Computed values

1. alpha-Co2SiO4: r2SCANh Debye temperature 569 K; vs experiment: Debye temperature 548 K (single crystal, from elastic constants, mean sound speed from measured single-crystal elastic constants)
2. CePO4 (P21/c): HSEsol calculated least direct gap 4.47 eV
3. cesium cerium cadmium selenide CsCeCdSe3 (Cmcm): vdW-DF-cx volume 32 Å³/atom; vs experiment: volume 32.91 Å³/atom (153 K, diffraction)
4. hexagonal GaS: r2SCAN+rVV10 calculated least direct gap 2.24 eV; vs experiment: smallest direct gap 3.05 eV (hexagonal)
5. R-phase FeBiO3: LAK lattice constant a 5.652 Å, lattice constant c 14.162 Å; vs experiment: a = 5.574, c = 13.858 Å (rhombohedral perovskite, powder, calcined at 860 C, multiphase sample, XRD Rietveld)
6. chloropyromorphite (Pb5P3O12Cl): DFT-PBEsol formation energy -1.9 eV/atom
7. C15 Rh2Gd: optB86b-vdW lattice constant a 7.511 Å; vs experiment: a = 7.47 Å (MgCu2 type, Rh-rich sample)
8. triclinic Mo2Ag2O7, at the r2SCAN+D4 geometry: DFT-r2SCAN electronic permittivity 5.61
9. scheelite LuLiF4: PBE0 lattice constant a 5.133 Å, lattice constant c 10.580 Å; vs experiment: a = 5.13, c = 10.55 Å
10. Ta4AlC3 (P63/mmc): LAK isotropic shear modulus 157 GPa, isotropic Young's modulus 390 GPa, isotropic Poisson's ratio 0.239, elastic constant C11 485 GPa, elastic constant C12 141 GPa, elastic constant C13 136 GPa; vs experiment: shear modulus 132 GPa, Young's modulus 324 GPa, Poisson's ratio 0.23 (β)
11. LiAl(PO4)(OH) (P-1): PBE0 static dielectric constant 7
12. rhombohedral CrBr3: HSE06+D3 (remark: D3 may have made this false) spin moment of Cr 2.89 μB; vs experiment: ordered moment 2.83 μB (rhombohedral BiI3 type, for Cr, polarized neutron diffraction)